First-principles data

Calculations on GaRhTiMg (F4̄3m, no. 216) with DFT-PBEsol yield a volume of 14.7 Å³ per atom.
With OFR2, we obtain for Ge₄PbC₃ (P3m1, no. 156) a volume of 16.2 Å³ per atom.
Calculations on TiAg₂K₂S₄ (C222, no. 21) with DFT-PBEsol yield a volume of 24.2 Å³ per atom.
As measured, CaWO4 (I41/a) has a volume of 13.03 Å³/atom (diffraction). Calculations on tetragonal calcium tungstate with DFT-r2SCAN yield a volume of 13.0 Å³ per atom.
With r²SCAN+D3(BJ), we obtain for MoNb₃S₅Se₃ (P3m1, no. 156) a volume of 20.1 Å³ per atom.
Calculations on Pb₅SSeTe₃ (R3m, no. 160) with DFT-HSE06 yield a volume of 31.8 Å³ per atom.
With DFT-HSE06, we obtain for In₂Mg₂I₃BrCl₂ (Fmmm, no. 69) a volume of 32.0 Å³ per atom.
Calculations on ZrCa₆Se₂S₆ (Fm3̄m, no. 225) with PET-OMat-S (machine-learned potential) yield a volume of 25.4 Å³ per atom.
Calculations on In₂YS₃ (P3̄m1, no. 164) with TM yield a volume of 24.0 Å³ per atom.
Experimentally, unstrained In3Ni2 (P-3m1) has a volume of 17.65 Å³/atom (diffraction). Calculations on In₃Ni₂ (P3̄m1, no. 164) (under uniaxial strain of +1.6% in the [112̄0] direction) with MACE-MPA-0 (machine-learned potential) yield a volume of 18.4 Å³ per atom.
In the lab, unstrained AuScGe (P63mc) shows a volume of 18.34 Å³/atom (diffraction). With DFT-r2SCAN, we obtain for AuScGe (P6₃mc, no. 186) (under uniaxial strain of -1% in the [112̄0] direction) a volume of 18.6 Å³ per atom.
With DFT-HSE06, we obtain for In₂Ag₃Au (Amm2, no. 38) a volume of 19.2 Å³ per atom.
Calculations on Ti2Hf2CN3 (Imm2) with PET-OMat-S (machine-learned potential) yield a volume of 11.0 Å³ per atom.
Calculations on Al₃CuPd₂ (P4/mmm, no. 123) with r²SCAN+rVV10 yield a volume of 13.7 Å³ per atom.
Experimentally, CrSi2 (P6222) has a volume of 12.02 Å³/atom (diffraction). With DFT-r2SCAN, we obtain for C40 chromium disilicide a volume of 11.6 Å³ per atom.
Calculations on V₃C₂N (C2/m, no. 12) with DFT-HSE06 yield a volume of 8.6 Å³ per atom.
With r²SCAN+SOC, we obtain for In3Ga2N4As (R3m) (+1.5% uniaxial strain along [0001]) a volume of 16.1 Å³ per atom.
With DFT-PBEsol, we obtain for BiSbIn₂O₆ (Pmn2₁, no. 31) (under uniaxial strain of +2% in the [001] direction) a volume of 13.6 Å³ per atom.
Calculations on AuKRbAs (P2₁/m, no. 11) with DFT-PBEsol yield a volume of 30.3 Å³ per atom.
With DFT (LDA), we obtain for SnGe₇Si₄ (P1, no. 1) a volume of 22.2 Å³ per atom.
Calculations on PbSn₃Se₂Te₂ (Fmm2, no. 42) with optB86b-vdW yield a volume of 30.7 Å³ per atom.
Calculations on Cu₂Hf₂Si₂AsP (P4mm, no. 99) with DFT-PBEsol yield a volume of 15.0 Å³ per atom.
With BEEF-vdW, we obtain for Cd5ZnS6 (P3m1) a volume of 25.6 Å³ per atom.
Calculations on SrLi2SiSSe3 (Cm) with DFT-HSE06 yield a volume of 22.8 Å³ per atom.
With DFT-r2SCAN, we obtain for In2PbI5Cl (P1) a volume of 41.0 Å³ per atom.
With DFT (LDA), we obtain for Mg₂SiS₄ (I4̄2m, no. 121) a volume of 22.1 Å³ per atom.
With r²SCAN+SOC, we obtain for W₂VZrN₂ (Amm2, no. 38) a volume of 12.7 Å³ per atom.
In experiments on NiO (Fm-3m), the volume is 9.12 Å³/atom (diffraction). Calculations on bunsenite (nickel oxide) with LDA+U (remark: not the ground state) yield a volume of 8.4 Å³ per atom.
With r²SCAN+rVV10, we obtain for Co₄MoTi₅ (P4/mmm, no. 123) ((110)-plane biaxial strain: +1.5%) a volume of 13.5 Å³ per atom.
With DFT-r2SCAN, we obtain for AlInN₂ (P3m1, no. 156) (under uniaxial strain of +0.8% in the [11̄00] direction) a volume of 13.0 Å³ per atom.
With PET-MAD-S 1.6 (machine-learned potential), we obtain for Ge₂SiC (Pmm2, no. 25) ((001)-plane biaxial strain: -1.5%) (remark: doubtful: it relaxed to a cell whose proportions differ from the given one's by over 8%) a volume of 15.6 Å³ per atom.
With DFT-r2SCAN, we obtain for SnHg₂GeSb₄ (I4̄, no. 82) a volume of 33.2 Å³ per atom.